Calculated properties

* Ca2AgGa (space group P4/mmm, tetragonal): PBEsol (remark: without LO-TO splitting) top zone-centre optical mode 199 cm⁻¹
* Ag2SiSe3 (space group P21/c, monoclinic): r²SCAN directional harmonic mean hole mass ⟨1/mh*⟩⁻¹ 1.060 m_e, Voigt–Reuss–Hill shear modulus 13.83 GPa, E_Hill 36.78 GPa, ν_VRH 0.329, longitudinal sound velocity vl (polycrystalline) 3.157 km/s
* V2SnPtS8 (space group P3m1, trigonal): LDA largest single-site spin moment (m_max) 1.304 Bohr magnetons
* CdZn3Se4 (space group R3m), +2.4% biaxial strain in the (11-20) plane: HSE06 unit cell dimension a 4.157 Å, length of lattice vector c 41.43 Å, density 5.125 g/cm^3, mean distance to the closest neighbouring atom 2.518 Å, minimum first-shell distance around Cd 2.622 Å, maximum distance from Cd to its first-shell neighbors 2.690 Å
* La4Ga3Si5 (space group Cm, monoclinic): r²SCAN E_form -0.77 eV/atom
* Li2MgTiSe4 (space group I-4, tetragonal): PBEsol E_form -1.11 eV/atom
* YRh2B2 (space group Fddd): PET-OMAD-S (machine-learned potential) (remark: without LO-TO splitting) top zone-centre optical mode 794 cm⁻¹
* Zn3As2O8 (space group P-1, triclinic): PBEsol V/N 12.2 Å^3/atom [experiment: Zn3As2O8 (P21/c): volume 11.87 Å³/atom (diffraction)]
* AuBiOTe (space group Cmme, orthorhombic), pressure: 1.5 GPa: r²SCAN V/N 21.4 Å^3/atom
* AuSbO2 (space group P21/m, monoclinic): r²SCAN directional harmonic mean hole mass ⟨1/mh*⟩⁻¹ 1.632 m_e, Voigt–Reuss–Hill shear modulus 14.65 GPa, E_Hill 39.18 GPa, maximum zone-centre vibrational frequency of the computational cell 622.0 cm⁻¹, ν_VRH 0.337, longitudinal sound velocity vl (polycrystalline) 2.582 km/s
* BaMg4La (space group F-43m, cubic): HSE06 K0 29 GPa
* Sr4CdHgAs4 (space group Cm, monoclinic), biaxial ε∥ = +1%, (001) plane: r²SCAN V/N 29.2 Å^3/atom
* LaSc2Ga3 (space group P4/mmm, tetragonal), (001) biaxial strain, ε∥ = +1.6%, ε⊥ = 0: PBEsol density of states within about 0.2 eV of the Fermi energy 0.518 states/eV per atom, E_strain 5.096 meV per atom, half-trace of the in-plane stress tensor (compression negative) 2.398 GPa
* Sn2AsTe (space group R-3m, rhombohedral): SCAN+rVV10 E_form -0.08 eV/atom
* Mn2FeNi (space group Pmm2, orthorhombic), pressure: 2 GPa: SG4 density of states within about 0.2 eV of the Fermi energy 1.165 states/eV per atom, average band velocity magnitude at EF 2.184 10⁵ m/s
* GdSnO (space group P4/nmm): r²SCAN density of states within about 0.2 eV of the Fermi energy 0.201 states/eV per atom, near-EF spin polarization 2.80 %, Voigt–Reuss–Hill shear modulus 30.36 GPa, E_Hill 80.29 GPa, elastic constant C11 118.1 GPa, elastic constant C12 57.68 GPa